ScAg2 [I4/mmm] by revPBE → unit-cell parameter a 3.600 angstrom, unit-cell parameter c 9.050 angstrom; vs measured: a = 3.519, c = 8.992 Å (MoSi2 type)
Pd2HfGa [Fm-3m] by PBEsol → unit-cell parameter a 6.342 angstrom
Pb5Ge3O11 [P3] by LDA → unit-cell parameter a 10.077 angstrom, unit-cell parameter c 10.524 angstrom; vs measured: a = 10.19, c = 10.624 Å (ferroelectric, trigonal P3)
α-quartz GeO2 [P3121] by r²SCAN+D3 → unit-cell parameter a 4.946 angstrom, unit-cell parameter c 5.656 angstrom; vs measured: a = 4.987, c = 5.652 Å (α-quartz type, 299 K)
Rb2In2(Te4O10)(TeO3)2 [P-1] by HSEsol → unit-cell parameter a 5.758 angstrom, b lattice parameter 7.561 angstrom, unit-cell parameter c 11.063 angstrom, lattice angle α 78.78 °, β 89.59 °, interaxial angle gamma 72.16 °
CsCl-type TlI by r²SCAN0 → unit-cell parameter a 4.243 angstrom; vs measured: a = 4.2 Å (cP2)
B2 ScIr by HSE06+D3 → unit-cell parameter a 3.157 angstrom; vs measured: a = 3.206 Å (diffraction)
Ruddlesden-Popper Ba3Zr2S7 [P42/mnm] by revPBE+D3 → unit-cell parameter a 7.060 angstrom, unit-cell parameter c 25.124 angstrom; vs measured: a = 7.071, c = 25.418 Å (n=2 Ruddlesden-Popper, tetragonal, single crystal, 100 K, single-crystal X-ray diffraction)
Pb2NbO2(SeO3)2Cl [P21] by SCAN → unit-cell parameter a 8.582 angstrom, b lattice parameter 5.420 angstrom, unit-cell parameter c 10.767 angstrom, β 112.05 °
chalcopyrite CuInSe2 [I-42d] by PBE → unit-cell parameter a 5.870 angstrom, unit-cell parameter c 11.815 angstrom; vs measured: a = 5.781, c = 11.61 Å (chalcopyrite)
LiClO4 [Pnma] by optB86b-vdW → unit-cell parameter a 8.695 angstrom, b lattice parameter 6.767 angstrom, unit-cell parameter c 4.827 angstrom; vs measured: a = 8.645, b = 6.851, c = 4.825 Å (173 K, diffraction, on the paper's own axes)
AlN [F-43m] by optB86b-vdW → unit-cell parameter a 4.390 angstrom; vs measured: a = 4.38 Å (zincblende)